DFT results

Calculations on Heusler NbCo₂Al (at 2 gigapascals) with DFT (LDA) yield a D(E) averaged from about 0.2 eV below to about 0.2 eV above EF of 0.717 states/eV per atom, a mean Fermi velocity ⟨vF⟩ of 2.307 10⁵ m/s, a near-EF spin polarization of 3.04 % and a largest single-site spin moment (m_max) of 0.815 μB. In experiments on NbCo2Al (Fm-3m) at ambient pressure, the ordered moment is 0.67 μB (for Co).

With DFT (LDA), we obtain for Ba₂Au₆SiGe (P4mm) a D(E) averaged from about 0.2 eV below to about 0.2 eV above EF of 0.486 states/eV per atom.

With PBEsol+SOC, we obtain for ScSb (P4/mmm) a D(E) averaged from about 0.2 eV below to about 0.2 eV above EF of 1.222 states/eV per atom.

Calculations on Mn₅Al (Cmmm) with DFT (LDA) yield a D(E) averaged from about 0.2 eV below to about 0.2 eV above EF of 1.204 states/eV per atom, a near-EF spin polarization of 50.62 % and a largest single-site spin moment (m_max) of 2.282 μB.

Calculations on Ca4RhAg3 (R-3m) with DFT (LDA) yield a D(E) averaged from about 0.2 eV below to about 0.2 eV above EF of 0.475 states/eV per atom.

Calculations on MgSc₄Al₅ (P4/mmm) (+3% (001) biaxial strain, out-of-plane dimension fixed) with DFT-HSE06 yield a D(E) averaged from about 0.2 eV below to about 0.2 eV above EF of 0.447 states/eV per atom, an E_strain of 17.16 meV per atom and an average in-plane stress (σxx + σyy)/2 (tensile > 0) of 4.466 GPa.

With DFT-HSE06, we obtain for Lu₂Pt₃PdGa₂ (P3m1) a D(E) averaged from about 0.2 eV below to about 0.2 eV above EF of 0.424 states/eV per atom.

Calculations on Zr4Pd5In (P4/mmm) (+2% uniaxial strain along [110], other dimensions held) with vdW-DF2 yield a D(E) averaged from about 0.2 eV below to about 0.2 eV above EF of 1.029 states/eV per atom.

With DFT-r2SCAN, we obtain for BaNiGe₂ (R-3m) a D(E) averaged from about 0.2 eV below to about 0.2 eV above EF of 0.395 states/eV per atom and a mean Fermi velocity ⟨vF⟩ of 5.546 10⁵ m/s.

Calculations on Y2W (I4/mmm) (at 8 GPa) with DFT-r2SCAN yield a D(E) averaged from about 0.2 eV below to about 0.2 eV above EF of 1.372 states/eV per atom and a mean Fermi velocity ⟨vF⟩ of 3.436 10⁵ m/s.

With DFT-HSE06, we obtain for GaAuTe2 (R-3m) (on the lattice of ScAuTe2) a D(E) averaged from about 0.2 eV below to about 0.2 eV above EF of 0.498 states/eV per atom and a mean Fermi velocity ⟨vF⟩ of 8.160 10⁵ m/s.

With DFT-r2SCAN, we obtain for CoB2 (Pmmn) a D(E) averaged from about 0.2 eV below to about 0.2 eV above EF of 0.623 states/eV per atom.

With OFR2, we obtain for NiMo2Si2 (C2/m) (+1% uniaxial strain along [001]) a D(E) averaged from about 0.2 eV below to about 0.2 eV above EF of 0.468 states/eV per atom.

Calculations on La₆Al₂NO (Fm-3m) ((110) plane strained biaxially by -1%) with DFT-PBEsol (remark: doubtful) yield a D(E) averaged from about 0.2 eV below to about 0.2 eV above EF of 0.454 states/eV per atom.

With revTPSS, we obtain for Fe₃Pt₂Co₃ (P-4m2) a D(E) averaged from about 0.2 eV below to about 0.2 eV above EF of 0.865 states/eV per atom, a near-EF spin polarization of -61.26 % and a largest single-site spin moment (m_max) of 2.893 μB.

Calculations on BaAg₂GeSi (I4mm) with DFT (LDA) yield a D(E) averaged from about 0.2 eV below to about 0.2 eV above EF of 0.358 states/eV per atom.

With DFT-PBEsol, we obtain for Rh2Ni3 (Immm) (-1.5% biaxial strain in the (001) plane) a D(E) averaged from about 0.2 eV below to about 0.2 eV above EF of 1.879 states/eV per atom, a near-EF spin polarization of -2.43 %, an E_strain of 6.930 meV per atom and an average in-plane stress (σxx + σyy)/2 (tensile > 0) of -6.115 GPa.

With DFT-HSE06, we obtain for Sn2PbBi2 (I4/mmm) (on the lattice of Sn2HgBi2) (remark: doubtful) a D(E) averaged from about 0.2 eV below to about 0.2 eV above EF of 0.513 states/eV per atom.

With DFT-HSE06, we obtain for LuNiGa5 (P4/mmm) a D(E) averaged from about 0.2 eV below to about 0.2 eV above EF of 0.337 states/eV per atom.

Calculations on W₂VS₅Te (P3m1) with DFT (LDA) yield a D(E) averaged from about 0.2 eV below to about 0.2 eV above EF of 0.347 states/eV per atom and a largest single-site spin moment (m_max) of 0.000 μB.

Calculations on InSnSb (P6₃mc) with TM yield a D(E) averaged from about 0.2 eV below to about 0.2 eV above EF of 0.387 states/eV per atom.

Calculations on hcp Au with DFT-r2SCAN yield a D(E) averaged from about 0.2 eV below to about 0.2 eV above EF of 0.279 states/eV per atom and a mean Fermi velocity ⟨vF⟩ of 13.97 10⁵ m/s.

Calculations on ScZr4TiSi4 (P4/m) with DFT (LDA) yield a D(E) averaged from about 0.2 eV below to about 0.2 eV above EF of 0.999 states/eV per atom.

With v2-sregTM, we obtain for L10 NiPt (strained +1.5% in shear between [001] and [100]) a D(E) averaged from about 0.2 eV below to about 0.2 eV above EF of 1.054 states/eV per atom, a mean Fermi velocity ⟨vF⟩ of 3.936 10⁵ m/s, a near-EF spin polarization of -54.81 % and a largest single-site spin moment (m_max) of 0.797 μB. As measured, unstrained Ni0.5Pt0.5 (alloy, Fm-3m) has an ordered moment of 0.28 μB (for Ni, magnetic diffuse neutron scattering).

With DFT (LDA), we obtain for FeCo2Ga3 (P4/mmm) (+3% biaxial strain in the (001) plane) a D(E) averaged from about 0.2 eV below to about 0.2 eV above EF of 0.784 states/eV per atom and a largest single-site spin moment (m_max) of 0.001 μB.

Calculations on Mg₄LaAl₃ (P4/mmm) ((100) plane strained biaxially by -2%) with DFT-HSE06 yield a D(E) averaged from about 0.2 eV below to about 0.2 eV above EF of 0.305 states/eV per atom, an E_strain of 4.843 meV per atom and an average in-plane stress (σxx + σyy)/2 (tensile > 0) of -1.800 GPa.

With HSEsol, we obtain for RuNi2Cu3 (Pm) a D(E) averaged from about 0.2 eV below to about 0.2 eV above EF of 0.482 states/eV per atom.

Calculations on ZrTaS₂Te₂ (P3m1) (-1.2% [1-100] uniaxial strain) with rev-vdW-DF2 yield a D(E) averaged from about 0.2 eV below to about 0.2 eV above EF of 0.586 states/eV per atom, an E_strain of 1.130 meV per atom and a stress along the uniaxial loading direction (positive for tension) of -1.200 GPa.

With DFT-PBEsol, we obtain for Ga₂RuIr (Fm-3m) a D(E) averaged from about 0.2 eV below to about 0.2 eV above EF of 0.348 states/eV per atom, a polycrystalline shear modulus in the Voigt-Reuss-Hill approximation of 105.8 GPa, a VRH Young's modulus of 276.8 GPa, an elastic constant C11 of 384.0 GPa, an elastic constant C12 of 167.6 GPa and an elastic constant C44 of 104.3 GPa.

Calculations on RhSbS (Pmn2₁) (-1.5% [100] uniaxial strain) with DFT-PBEsol yield a D(E) averaged from about 0.2 eV below to about 0.2 eV above EF of 0.062 states/eV per atom, an E_strain of 1.814 meV per atom and a stress along the uniaxial loading direction (positive for tension) of -1.949 GPa.

With TM, we obtain for La₂Ir₄GeSn₃ (P-4m2) a D(E) averaged from about 0.2 eV below to about 0.2 eV above EF of 0.598 states/eV per atom.

With HSEsol, we obtain for MgScHf (I4mm) a D(E) averaged from about 0.2 eV below to about 0.2 eV above EF of 0.412 states/eV per atom and a mean Fermi velocity ⟨vF⟩ of 4.617 10⁵ m/s.